Computed values

HSE predicts that ordered In$_{0.75}$Ga$_{0.25}$P (space group Cm, monoclinic) has a calculated smallest direct gap of 1.540 eV. Measurements on In0.75Ga0.25P (P63mc) find a band gap of 1.6 eV (nanostructure, 10 K, photoluminescence assigned to band-to-band emission).
r2SCAN+SOC gives Al2PSb (space group P-4m2) (+2.4% uniaxial strain along [100], other dimensions held) a calculated smallest direct gap of 0.738 eV.
GFN1-xTB (tight binding) gives Mo2S3Se (space group Pmm2) (+3.6% biaxial strain in the (010) plane, other dimensions held) (remark: doubtful: it relaxed to a cell whose proportions differ from the given one's by over 8%) a calculated smallest direct gap of 0.589 eV.
r2SCANh predicts that Bi$_{4}$AsO$_{4}$I (space group C2/m, monoclinic) (+0.75% uniaxial strain along [001]) has a calculated smallest direct gap of 1.068 eV.
HSE gives MgZn7O8 (space group P3m1) a calculated smallest direct gap of 2.545 eV.
GGA-PBE predicts that SnGe$_{2}$Se$_{3}$ (space group Cm, monoclinic) (+4.5% shear strain between [001] and [010]) (remark: doubtful: the gap is so narrow that the bands may be crossed or inverted) has a calculated smallest direct gap of 0.184 eV.
LDA predicts that Cr$_{2}$SiO$_{4}$ (space group Fddd, orthorhombic) (+3% uniaxial strain along [001], other dimensions held) has a calculated smallest direct gap of 1.400 eV.
optB88-vdW predicts that GeBiSbS$_{4}$ (space group Cm, monoclinic) has a calculated smallest direct gap of 0.331 eV.